DFT results

PET-OMat-S (machine-learned potential) predicts that TaNbCo2Ag4 [P-4m2] (remark: without LO-TO splitting) has a top zone-centre optical mode of 206 1/cm.

MN15 gives KLiNb$_{2}$S$_{6}$ [R3] (+3% isotropic strain within the (10$\bar{1}$0) plane) a calculated direct gap E$_{g}$,dir of 3.608 eV.

SCAN+rVV10 predicts that TaNbFe4Pt2 [P4/mmm] (no spin) has a N(E) within ~0.4 eV of E$_{F}$ of 1.036 states/eV per atom.

PET-OMat-S (machine-learned potential) gives TiWNi$_{2}$Si$_{2}$ [P2$_{1}$/m] a modulus of rigidity (Hill average) of 102.3 GPa, a Hill-averaged Young's modulus of 263.2 GPa, a VRH Poisson's ratio of 0.287, a polycrystalline longitudinal sound velocity of 6.280 km/s, a shear sound speed (polycrystalline) of 3.433 km/s and an elastic Debye temperature θ$_{D}$ of 485.7 K.

r2SCAN+D3(BJ) gives C24H18N6 [P-1] (at 1.5 GPa) a mean atomic volume of 9 Å³/atom. In the lab, C24H18N6 (P-1) at ambient pressure shows a volume of 10.20 Å³/atom (298 K, diffraction).

HSE06 gives θ-TaN a calculated energy band gap of 0.0 eV. In experiments on TaN (ε, hexagonal B35), the band gap is 0 eV (a metal, no gap).

HSE06 predicts that CoPdAu2In [P3m1] (+2% uniaxial strain along [0001]) has a calculated energy band gap of 0.0 eV.

BEEF-vdW gives CaZrPb$_{2}$O$_{6}$ [F$\bar{4}$3m] (remark: doubtful) a directionally averaged hole effective mass (harmonic mean) of 1.563 m_0.

SG4 gives CS$_{2}$ [Pbcn] a calculated direct gap E$_{g}$,dir of 2.901 eV.

HSE06 gives LiZrPtIn [P4/nmm] a calculated energy band gap of 0.0 eV.

PBEsol gives TaMn$_{2}$In [P4/mmm] a calculated energy band gap of 0.0 eV.

PET-OMat-S (machine-learned potential) gives Cr$_{3}$Se$_{4}$ [P$\bar{1}$] (biaxially strained by +3% in the (001) plane, cell otherwise fixed) (remark: doubtful) an energy difference ΔE with respect to the unstrained lattice of 14.64 meV per atom and an average of the two in-plane principal stresses (tension taken as positive) of 3.771 GPa.